Simulation summary

B2 ruthenium monosilicide, at 3 GPa
functional: PET-MAD-S 1.6 (machine-learned potential)
remark: without LO-TO splitting
highest zone-center phonon frequency: 258 cm⁻¹

tetragonal hafnium germanate in P-4m2
functional: PBE
remark: without LO-TO splitting
highest zone-center phonon frequency: 695 cm⁻¹

rhombohedral ZnTiCSe in R3m
functional: PBE
remark: without LO-TO splitting
highest zone-center phonon frequency: 791 cm⁻¹

Ba2ZrS4 in I4/mmm, +1% biaxial strain in the (001) plane, other dimensions held
functional: PBEsol
remark: without LO-TO splitting
highest zone-center phonon frequency: 344 cm⁻¹

orthorhombic TiVGe4 in F222
functional: PBE
remark: without LO-TO splitting
highest zone-center phonon frequency: 311 cm⁻¹

hexagonal Nb5P6 in P6_3/mcm
functional: PET-OMat-S (machine-learned potential)
remark: without LO-TO splitting
highest zone-center phonon frequency: 396 cm⁻¹

sphalerite (zinc sulfide), +0.8% uniaxial strain along [001]
functional: PET-OMAD-S (machine-learned potential)
remark: without LO-TO splitting
highest zone-center phonon frequency: 278 cm⁻¹
observed: unstrained ZnS (F-43m): highest zone-centre phonon 276.9 cm⁻¹ (inelastic neutron scattering at room temperature)

tetragonal gold(I) iodide in P4_2/ncm
functional: PBE+D3(BJ)
remark: without LO-TO splitting
highest zone-center phonon frequency: 199 cm⁻¹

hexagonal Ag4Bi3Sb in P-6m2
functional: MACE-MPA-0 (machine-learned potential)
remark: without LO-TO splitting
highest zone-center phonon frequency: 150 cm⁻¹

monoclinic ordered In0.25Ga0.25Al0.5Sb in Pm
functional: PET-OMAD-S (machine-learned potential)
remark: without LO-TO splitting
highest zone-center phonon frequency: 315 cm⁻¹

orthorhombic MgInGaO4 in Imma
functional: PBEsol
remark: without LO-TO splitting
highest zone-center phonon frequency: 628 cm⁻¹

rutile titanium dioxide, +2.25% biaxial strain in the (001) plane
functional: WC
remark: without LO-TO splitting
highest zone-center phonon frequency: 759 cm⁻¹
observed: unstrained TiO2 (rutile, P42/mnm): highest zone-centre phonon 826 cm⁻¹ (B2g, highest Raman-active mode)